Simulation summary

GGA-PBE predicts that Al2NP in R3m, No. 160 has a V/N of 15 A^3/atom.

r²SCAN gives AlAg in Pmma, No. 51 (superlattice with 1/1 periodicity) a V/N of 16 A^3/atom. When AlAg (R-3m) is measured, the volume is 17.18 Å³/atom (diffraction).

GGA-PBE gives In6N2P2SbAs in P3m1 (2 + 2 superlattice) a V/N of 25 A^3/atom.

GGA-PBE gives TiTaMo in Imma a V/N of 17 A^3/atom.

GGA-PBEsol predicts that TiNbRu2 in P4/mmm, No. 123 has a V/N of 15 A^3/atom.

GGA-PBEsol predicts that Sn2TeSe in P4/mmm, No. 123 has a V/N of 30 A^3/atom.

PET-OMat-S (machine-learned potential) predicts that Zn2STe in P3m1, No. 156 has a V/N of 25 A^3/atom.

SevenNet-0 (machine-learned potential) gives Mg2SSe in R3m, No. 160 a V/N of 25 A^3/atom.